Computed values

Crystal	Symmetry	System	Method	Remark	Result	experiment
TiMnCoSn	F-43m	-	DFT-r2SCAN	-	calculated E<sub>g</sub> (direct) 0.342 eV	-
trigonal InGaP<sub>2</sub>	P3m1, trigonal	-4.5% biaxial strain in (0001), no Poisson relaxation	HSE06@PBE	-	calculated E<sub>g</sub> 1.57 eV	InGaP2 (phase not stated): band gap = 1.83 eV (p-type layer in tandem cell)
monoclinic Pb<sub>3</sub>HgTe<sub>4</sub>	C2/c, monoclinic	P1-type order, 42% pairs of dissimilar atoms	PET-OMat-S (machine-learned potential)	-	E<sub>form</sub> -0.30 eV atom⁻¹	-
rock salt molybdenum mononitride	-	-	DFT-PBEsol	-	mean atomic volume 9.9 A^3/atom	MoN (P63mc): volume = 10.01 Å³/atom (diffraction)
triclinic Ag<sub>2</sub>CuGeSe<sub>2</sub>Te<sub>2</sub>	P1, triclinic	-	PET-MAD-S 1.6 (machine-learned potential)	-	bulk elastic modulus 26 GPa	-
orthorhombic Fr<sub>9</sub>Bi<sub>2</sub>Sb	Immm, orthorhombic	-2.25% biaxial strain in (010), no Poisson relaxation	DFT-HSE06	-	average nearest-neighbour interatomic distance 4.049 Å; shortest Fr–neighbor distance in the first coordination shell 4.021 Å; distance from francium to the furthest atom in its first coordination sphere 4.923 Å	-
trigonal RbIrAsO<sub>6</sub>	P312, trigonal	-	PBEsol+SOC	-	net spin moment 0.11 μB/atom	-
cubic Mn<sub>7</sub>Ni	Im-3m, cubic	-	DFT-r2SCAN	doubtful	E<sub>form</sub> 0.16 eV atom⁻¹	-
tetragonal Mn<sub>3</sub>NbFe<sub>2</sub>	P4/mmm, tetragonal	-	DFT-PBEsol	-	C<sub>13</sub> 183.2 GPa; C<sub>33</sub> 349.2 GPa; C<sub>44</sub> 78.99 GPa; maximum site-projected spin moment 1.991 Bohr magnetons; Poisson's ratio (Voigt–Reuss–Hill average) 0.345; polycrystalline longitudinal sound velocity 6.277 km/s	-
Cs2CuNiCl6	P-3m1	-	HSE12s	-	net spin moment 0.30 μB/atom	-
trigonal PdAg<sub>2</sub>Cu<sub>3</sub>Sn<sub>6</sub>	P3m1, trigonal	-	PET-OMat-S (machine-learned potential)	-	mean atomic volume 21.2 A^3/atom	-
orthorhombic EuRuC<sub>2</sub>	Cmcm, orthorhombic	-	PBE+U	-	unit-cell edge length a 4.744 Å; cell length b 6.024 Å; c lattice constant 8.632 Å	-
InSbO4	Cmcm	-	DFT-PBEsol	-	Hill-averaged shear modulus G<sub>H</sub> 24.74 GPa; Young's modulus E in the Hill approximation 65.13 GPa; Poisson's ratio (Voigt–Reuss–Hill average) 0.316; polycrystalline longitudinal sound velocity 4.004 km/s; polycrystalline transverse sound velocity 2.076 km/s	-
tetragonal Mg<sub>2</sub>PbZn<sub>2</sub>Te<sub>5</sub>	I-4m2, tetragonal	-	DFT-PBEsol	-	hole effective mass (harmonic mean over directions) 0.771 m0	-
rhombohedral Y<sub>2</sub>IrCo<sub>3</sub>	R-3m, rhombohedral	-	DFT-PBEsol	doubtful: it relaxed to a cell whose proportions differ from the given one's by over 8%	E<sub>form</sub> -0.38 eV atom⁻¹	-
cubic double perovskite ScPb<sub>2</sub>TaO<sub>6</sub>	-	-	TPSS	-	calculated E<sub>g</sub> 2.59 eV	-